Calculated properties

At the r2SCAN+rVV10 level, SrHgSiS<sub>4</sub> in Ama2, #40 shows a ρ of 4.43 g/cc, an energy above the lowest-energy combination of other phases of -17 meV per atom and an energy of cohesion of 4.00 eV atom⁻¹.
At the r2SCAN, for the best-conducting or the mean polarisation level, PbAcTe in I4/mmm, #139 (remark: above a zero of ε1 at 2.25 eV that is too damped to count) shows a lowest plasmon energy (best-conducting or mean polarization) of 12.22 eV.
According to PBEsol, NbSiSb in P4/nmm has a resistivity of a square wire of width 8 nm at room temperature of 60.5 micro-ohm cm.
At the PBEsol with the coupling to phonons level, Ag<sub>3</sub>GeTe<sub>4</sub> in I-42m, #121 shows an electronic specific heat coefficient γ of 13.75 mJ/(mol K²).
At the r2SCAN level, Li2MgGeO4 in Pmn21 (remark: without LO-TO splitting) shows a highest optical phonon frequency at Γ of 764 cm^-1.
According to r2SCAN+rVV10, K<sub>2</sub>VO<sub>2</sub>F<sub>3</sub> in Pnma, #62 has a ρ of 3.19 g/cc, an energy above the lowest-energy combination of other phases of -51 meV per atom and an energy of cohesion of 4.85 eV atom⁻¹.
According to r2SCAN, Ba<sub>2</sub>LaAlO<sub>5</sub> in Fmmm, #69 has a formation energy per atom of -3.2 eV atom⁻¹.
According to an independent-particle absorption spectrum (r2SCAN+rVV10, shifted to HSE06's gap), Cs2PdC2 in P-3m1 has a Δn(589 nm) of 0.976, an optical constant n at 589 nm of 2.52 and a calculated offset of the absorption edge above E<sub>g</sub> of 0.07 eV.
At the HSE06 level, Cs3Pb2F7 in Cmc21 shows a calculated VBM–CBM gap of 5.0 eV.
According to r2SCAN+rVV10, InTeCl in C2/m, #12 has an electron effective mass of 0.40 m_e.
According to r2SCAN, NbIr in P4/mmm, #123 has a formation energy per atom of -0.6 eV atom⁻¹.
According to PBEsol, CaPdP in P-6m2, #187 (wavelength: 800, thickness: 10) has a b* component in CIE L*a*b* color space of -1, a chroma C* of 2, a solar absorptance α<sub>s</sub> (flat surface) of 47 %, a daylight transmittance at a film thickness of 10 nm of 49 %, a width of the energy window where the principal components of Re ε differ in sign of 0.43 eV and a polarization contrast in reflectance at 800 nm of 36 points.
At the r2SCAN+rVV10 level, rock-salt CaSe in Fm-3m shows an atomic volume of 26 Å³ per atom.
At the r2SCAN level, Na3MoO4Cl in P-43m shows a high-frequency relative permittivity of 2.57, a min. optical phonon freq. of -15 cm^-1 and a highest zone-centre vibrational frequency including the LO shift of 912 cm^-1.
Experimentally, TlAuCl4 (C2/c) has a volume of 28.26 Å³/atom (diffraction). At the r2SCAN+rVV10 level, TlAuCl<sub>4</sub> in C2/c, #15 shows an atomic volume of 27 Å³ per atom.
At the r2SCAN+rVV10 level, ZrCl4 in C2/m shows a total (electronic + ionic) dielectric constant of 8.